Formula & Symmetry & System & Functional & Remark & Result & observed \\
\hline
Heusler TiCo$_2$Sn & Fm-3m, no. 225 & - & GGA-PBEsol & - & volume per atom 13.5 A^3/atom & volume = 13.91 Å³/atom (diffraction) \\
K$_2$TeO$_4$ (potassium tellurate) & I4/mmm, no. 139 & on the lattice of Rb2TeO4 & GGA-PBEsol & - & compression modulus 25 GPa & - \\
SrPdO3 & P63/mmc & - & HSE & - & calculated direct gap E$_g$,dir 3.527 eV & - \\
Ta$_4$IrCu$_3$ & Pmmm, no. 47 & +0.75% uniaxial strain along [010] & HISS+SOC & - & density of states N(E) averaged over approximately E$_F$ ± 0.2 eV 0.606 states/eV per atom; strain-induced change in total energy 0.304 meV/atom; σ (uniaxial, tension positive) 0.628 GPa & - \\
Pt$_4$In$_3$Tl & Fmmm, no. 69 & - & LDA & - & density of states N(E) averaged over approximately E$_F$ ± 0.2 eV 0.390 states/eV per atom & - \\
MnCr$_2$SnSe$_6$ & R3, no. 146 & - & TM & - & magnetization M 1.09 Bohr magnetons per atom & - \\
TaNbPd$_4$ & Cmmm, no. 65 & - & HSE & without LO-TO splitting & highest-frequency Γ mode without LO–TO splitting 221 cm⁻¹ & - \\
Ag$_2$ZnSiO$_4$ & Pc, no. 7 & -0.8% biaxial strain in the (001) plane & r²SCAN & - & maximum distance from Si to its first-shell neighbors 1.641 angstrom; out-of-plane strain ε$_⊥$ for the (001) orientation 0.985 % & - \\
Ga$_8$P$_7$Sb & I-42m, no. 121 & - & HSE & doubtful: it includes the strain energy of another functional's geometry & ΔH$_f$ -0.44 eV/atom & - \\
HgPb2SnS4 & C2/m & - & PET-OMat-S (machine-learned potential) & - & lowest optical-branch frequency at the BZ center (negative for an imaginary mode) -80.54 cm⁻¹ & - \\
Al5BNP3As2 & Pm & +2% biaxial strain in the (100) plane & CAM-B3LYP & - & calculated band-gap energy 3.65 eV & - \\
Ni$_3$Se$_4$ (trinickel tetraselenide) & R-3m, no. 166 & - & rev-vdW-DF2 & - & ΔH$_f$ -0.26 eV/atom & - \\